PtIrAgCu (space group P3m1) | PBE | formation energy from the elements: 0.15 eV/atom
cubic La2Ti2O7 (space group Fd-3m), cell parameters taken from La2Zr2O7 | LDA (remark: doubtful) | mh* (harmonic average over directions): 0.667 m_e
trigonal CoAgCu2Al6 (space group P3m1), uniaxial [0001] strain of +1.6%, laterally clamped | PBEsol | near-Fermi-level density of states (DOS, window half-width ≈ 0.2 eV): 0.214 states/eV per atom | longitudinal stress in uniaxial tension (+) or compression (−): 3.920 GPa
cubic Sb (space group Pm-3m) | PBE (remark: doubtful) | near-Fermi-level density of states (DOS, window half-width ≈ 0.2 eV): 0.518 states/eV per atom
K2CO3 (space group P63/mmc), +3% uniaxial strain along [0001] | PBE | average transverse strain: -0.604 %
rhombohedral MnS (space group R-3m), -2.4% (0001) biaxial strain | r2SCAN | highest spin magnetic moment among all atomic sites: 4.238 μB; vs expt.: unstrained MnS (α, Fm-3m): ordered moment 5 μB (for Mn, low temperature, neutron diffraction)
GaP (space group P63mc), on the lattice of GaAs | HSE06@PBE | computed minimum vertical band gap: 1.657 eV; vs expt.: GaP (P63mc): band gap 2.19 eV (nanostructure, film, 10 K, photoluminescence excitation)
rhombohedral MgSeO (space group R3) | PBE | electron effective mass m*: 0.86 m_e
rhombohedral BiFe2AlO6 (space group R3), -1.6% (0001) biaxial strain | PET-OMat-S (machine-learned potential) | total energy per atom referenced to zero strain: 6.073 meV/atom | ⟨σ∥⟩ (tension positive): -5.358 GPa
rhombohedral ordered Sc0.8Ga0.2N (space group R-3m) | PBEsol (remark: doubtful) | ε(0): 50.3
monoclinic AgAlSeTe (space group Cc), biaxially strained by -3.6% in the (001) plane, cell otherwise fixed | PBE | computed VBM–CBM gap: 1.25 eV
δ′-NbN (space group P63/mmc), +0.8% (0001) biaxial strain | PET-MAD-S 1.6 (machine-learned potential) | total energy per atom referenced to zero strain: 2.676 meV/atom | ⟨σ∥⟩ (tension positive): 4.959 GPa